Simulation summary

We ran vdW-DF-cx on LuCoBN in P4/nmm and found that its atomic volume is 11 A^3/atom.
When InRh3 in No. 194 is calculated with PET-MAD-S 1.6 (machine-learned potential), the atomic volume is 15 A^3/atom.
We ran PET-OMAD-S (machine-learned potential) on Ga2S2Te in No. 109 (-3% strain applied along the [100] axis) and found that its atomic volume is 25 A^3/atom.
When Hg2Zn2SeTe3 in No. 156 (under biaxial strain of -1.6% in the (10-10) plane) is calculated with PET-MAD-S 1.6 (machine-learned potential), the atomic volume is 30 A^3/atom.
We ran MACE-MPA-0 (machine-learned potential) on YNiLiSi2 in I-4m2 and found that its atomic volume is 16 A^3/atom.
When LuLa3S4 in No. 65 is calculated with DFT-PBEsol, the atomic volume is 23 A^3/atom.
When PdPt3Si2 in No. 8 is calculated with DFT-r2SCAN, the atomic volume is 15 A^3/atom.
We ran r2SCAN+SOC on PbSn3Mo2 in No. 42 and found that its atomic volume is 21 A^3/atom.
When Ag3CuNa2Cl6 in No. 5 (under biaxial strain of -1.2% in the (100) plane) is calculated with DFT-PBEsol, the atomic volume is 25 A^3/atom.
We ran DFT (LDA) on Pt2NaSe3 in No. 166 and found that its atomic volume is 22 A^3/atom.
When AuNiCo4 in No. 123 is calculated with DFT-PBEsol, the atomic volume is 12 A^3/atom.
When CuRu3V2 in No. 123 is calculated with DFT-PBEsol, the atomic volume is 13 A^3/atom.
We ran DFT-HSE06 on AlInPSb in No. 160 (-1.2% strain applied along the [1-100] axis) and found that its atomic volume is 27 A^3/atom.
When CdLi2SiSe4 in No. 82 (-2.4% strain applied along the [100] axis) is calculated with vdW-DF-cx, the atomic volume is 24 A^3/atom.
We ran DFT-PBEsol on Ni2LiGe in No. 71 and found that its atomic volume is 11 A^3/atom.
When GaCsPH in No. 156 is calculated with DFT-PBEsol, the atomic volume is 22 A^3/atom.
When Al5P2AsN2 in No. 119 is calculated with HISS, the atomic volume is 16 A^3/atom.
When YAsV2O8 in No. 119 is calculated with DFT-r2SCAN, the atomic volume is 13 A^3/atom.
When GaNi4Nb in No. 12 (under biaxial strain of -2% in the (010) plane) is calculated with SevenNet-0 (machine-learned potential), the atomic volume is 12 A^3/atom.
When BiSnIn2Cu in No. 156 is calculated with PET-OMat-S (machine-learned potential), the atomic volume is 27 A^3/atom.
We ran N12 on Ir2VTaO8 in No. 71 and found that its atomic volume is 11 A^3/atom.
When Mg2BaSb2 in No. 15 is calculated with DFT-PBEsol, the atomic volume is 31 A^3/atom. Experiment gives Mg2BaSb2 (P-3m1) a volume of 31.92 Å³/atom (diffraction).
When ZrTiSi2 in No. 12 is calculated with optB86b-vdW, the atomic volume is 16 A^3/atom.
When FeC4O4 in Ibam is calculated with r2SCAN+rVV10, the atomic volume is 14 A^3/atom.